First-principles data

copper chromium disulfide (CuCrS2) (space group R3m) was studied in DFT (LDA) (remark: doubtful: it includes the strain energy of another functional's geometry), where its ΔH_f equals -0.63 eV per atom.
cobalt(II) selenide (CoSe) (space group P6_3/mmc) was studied in DFT (LDA) (remark: doubtful: it includes the strain energy of another functional's geometry), where its ΔH_f equals -0.25 eV per atom. Experiment gives it a formation enthalpy of -14.6 kcal/mol (298 K).
Within PET-OMAD-S (machine-learned potential), ScYAlN3 (space group Cc) is found to have an average volume per atom of 13.5 A^3/atom.
hexagonal diamond Si (space group P63/mmc) was studied in DFT-HSE06, where its theoretical bandgap equals 1.00 eV. Experimentally, it has a band gap of 1.2 eV (4-layer polytype, optical transmission).
LiPd2BiO4 (space group P4/nmm) was studied in DFT-PBE, where its average volume per atom equals 13.5 A^3/atom. Experimentally, it has a volume of 13.00 Å³/atom (diffraction).
An indium-for-molybdenum substitution in a sheet of molybdenum disulfide (MoS2) (1 out of 12) was studied in DFT-HSE06 (remark: doubtful: the step to a band edge, which was taken from another method's bands, may not hold here), where its theoretical largest spacing between adjacent energy levels near the Fermi level equals 1.050 eV and its theoretical energy gap between occupied and unoccupied states equals 1.050 eV.
A (100) film of Al2O3 (about 12 Å thick, with Ga for the outermost Al) was studied in DFT-PBEsol, where its ionization potential (IP) equals 7.18 eV.
The (10-10) surface of NiAs-type CrTe (space group P63/mmc) (7.0 Å film) was studied in DFT (LDA) (remark: doubtful: it includes the strain energy of another functional's geometry), where its surface energy σ equals 0.75 J/m2.
RhNiAs(100) surface (space group P4/nmm) (5.3 Å thick film) was studied in DFT-PBEsol, where its mean distance to the closest neighbouring atom equals 2.351 angstrom, its film thickness (nucleus to nucleus) equals 3.660 angstrom and its shortest nearest-neighbor distance equals 2.312 angstrom.
Within r2SCAN+D3(BJ)-ATM, Na3WMo2O6(100) surface (space group C2/m) (15.2 Å thick film) is found to have a work function Φ of 3.13 eV.
A (110)-oriented slab of CoFe (around 10 angstroms thick, outermost iron swapped out for gallium) was studied in DFT-PBE, where its work function Φ equals 4.63 eV.
ordered Sn0.5Ge0.5 (space group R-3m) was studied in PET-OMat-S (machine-learned potential), where its average volume per atom equals 30.4 A^3/atom.
A neutral boron monovacancy in LaB4C2 (space group P4/mmm) (cell size N_atoms = 28) was studied in DFT-PBEsol, where its electronic DOS in a window of about ±0.4 eV centered on the Fermi energy equals 0.251 states/eV per atom.
iron trigallide (FeGa3) (space group P4_2/mnm) was studied in DFT-PBEsol, where its theoretical largest spacing between adjacent energy levels near the Fermi level equals 0.372 eV and its theoretical energy gap between occupied and unoccupied states equals 0.372 eV.
Within DFT-PBEsol, LuGa3 (space group Pm-3m) (remark: doubtful: it includes the strain energy of another functional's geometry) is found to have a ΔH_f of -0.52 eV per atom. Experimentally, LuGa3 (Pm-3m) has a formation enthalpy of -209 kJ/mol (high-temperature direct synthesis calorimetry).
A neutral silicon antisite on the hafnium site in HfPtSi (space group Pnma) (24-atom host supercell, chemical potentials taken from the elemental phases) was studied in SevenNet-l3i5 (machine-learned potential), where its ΔE_f equals 2.99 eV.
Mg substituting for Mn in ilmenite-type MnNiO3 (space group R-3) (25% Mg) was studied in DFT-r2SCAN (remark: not the ground state), where its theoretical largest spacing between adjacent energy levels near the Fermi level equals 0.834 eV and its theoretical energy gap between occupied and unoccupied states equals 0.000 eV. In the lab, MnNiO3 (rhombohedral, R-3) shows a band gap of 2.2 eV (nanostructure, UV-visible absorption).
Within DFT-r2SCAN, a niobium-for-hafnium substitution in hafnium oxide (HfO2) (space group Pca2_1) (1 out of 8) is found to have a total spin moment m_s of the cell of 1 Bohr magnetons and a largest atomic spin magnetic moment of 0.464 Bohr magnetons.
B2 cesium iodide(110) surface (12.7 Å thick film) was studied in DFT (LDA) (remark: doubtful: it includes the strain energy of another functional's geometry), where its surface energy σ equals 0.20 J/m2.
Within PBE0@PBE, the (110) surface of beta-Ga2O3 (space group C2/m) (9.0 Å film) (remark: doubtful: the cells may differ in a second way, such as a distortion that only some of them made, so their differences needn't come from the stated change) is found to have a theoretical direct band gap of 4.204 eV. When bulk Ga2O3 (β, C2/m) is measured, the smallest direct gap is 4.9 eV (ARPES).
The (11-20) surface of wurtzite ZnTe (space group P63mc) (8.5 Å film) was studied in r2SCAN+D3(BJ), where its ionization potential (IP) equals 5.59 eV. In experiments on ZnTe (F-43m), the ionisation energy is 5.79 eV.
A 2D slab of Cu2WS2Se2 (space group Fmm2) (1 monolayer) was studied in PBE+D3(BJ), where its energy of cleavage equals 0.43 J/m2.
Within DFT-r2SCAN, LiAlPI (space group R3m) is found to have a theoretical bandgap of 0.00 eV.
CuPt-ordered In0.5Al0.5P(11-20) surface (8.0 Å thick film) was studied in DFT-PBE, where its electron affinity (EA) equals 4.19 eV.